DFT results

## ordered Hf₀.₅Zr₀.₅MoN₂ (space group Pmm2, orthorhombic)
DFT (PBEsol) results
density of states within about 0.2 eV of the Fermi energy: 0.593 states/eV per atom

## VW₃ (space group Cmmm, orthorhombic), +1.6% isotropic strain within the (010) plane
r2SCAN+SOC results
density of states within about 0.2 eV of the Fermi energy: 0.464 states/eV per atom
avg. Fermi velocity vF: 5.493 10⁵ m/s
energy difference ΔE with respect to the unstrained lattice: 10.15 meV atom⁻¹
mean in-plane normal stress in the tension-positive convention: 6.596 GPa

## Si5C3 (space group Pm), +1% uniaxial strain along [100]
r2SCAN meta-GGA results
density of states within about 0.2 eV of the Fermi energy: 0.124 states/eV per atom
energy difference ΔE with respect to the unstrained lattice: 1.267 meV atom⁻¹
uniaxial stress σ (positive in tension): 3.205 GPa

## Zr2TiPdSi4 (space group Pm), +3% uniaxial strain along [001]
SCAN results
density of states within about 0.2 eV of the Fermi energy: 0.379 states/eV per atom

## FeB-type TiSi (space group Pnma, orthorhombic), at a pressure of 10 GPa
DFT (PBE) results
density of states within about 0.2 eV of the Fermi energy: 0.284 states/eV per atom

## PtFe (space group Pm-3m, cubic)
DFT (PBE) results
remark: not the ground state
density of states within about 0.2 eV of the Fermi energy: 1.340 states/eV per atom
avg. Fermi velocity vF: 3.080 10⁵ m/s
spin polarization ratio near the Fermi energy: -81.29 %
elastic stiffness coefficient c11: 114.2 GPa
elastic stiffness coefficient c12: 229.0 GPa
elastic stiffness coefficient c44: 78.87 GPa

## FeCoGa₂ (space group P4/mmm, tetragonal), ε_[110] = -3.6%, uniaxial
DFT (PBE) results
density of states within about 0.2 eV of the Fermi energy: 0.739 states/eV per atom
avg. Fermi velocity vF: 2.652 10⁵ m/s
spin polarization ratio near the Fermi energy: -55.74 %
max. atomic spin moment ms: 0.601 μ_B

## HfNbFe₄ (space group F-43m, cubic)
LAK results
density of states within about 0.2 eV of the Fermi energy: 0.683 states/eV per atom
spin polarization ratio near the Fermi energy: 21.19 %
max. atomic spin moment ms: 2.544 μ_B

## HFeO₂ (space group Cmcm, orthorhombic)
r2SCAN meta-GGA results
remark: not the ground state
density of states within about 0.2 eV of the Fermi energy: 0.186 states/eV per atom
spin polarization ratio near the Fermi energy: 31.53 %
max. atomic spin moment ms: 4.132 μ_B
observed: HFeO2 (Pnma): ordered moment 3.64 μB (for Fe, 64.8 K, neutron powder diffraction)

## CoCuAl₂ (space group P2/m, monoclinic)
DFT (PBEsol) results
density of states within about 0.2 eV of the Fermi energy: 0.555 states/eV per atom
avg. Fermi velocity vF: 4.221 10⁵ m/s

## Ca₂TaSnO₆ (space group P4/mmm, tetragonal)
DFT (PBEsol) results
density of states within about 0.2 eV of the Fermi energy: 0.433 states/eV per atom

## TiReS2Se2, sheet
DFT (PBE) results
density of states within about 0.2 eV of the Fermi energy: 0.337 states/eV per atom